* C5Si (P3m1), under +0.75% of biaxial strain in the (0001) plane ({111} on the underlying cubic axes): PBEsol lattice constant a 2.735 Å, lattice constant c 6.743 Å
* MoTaV2O8 (Cm): SevenNet-0 (machine-learned potential) bulk modulus 128 GPa
* zinc-blende indium nitride: r²SCAN bulk modulus 140 GPa [measured: InN (wurtzite, P63mc): bulk modulus = 140 GPa (300 K, adiabatic, derived from measured elastic constants)]
* zinc aluminate spinel: PBE static permittivity 9.3 [measured: static permittivity = 8.5 (microwave dielectric measurement)]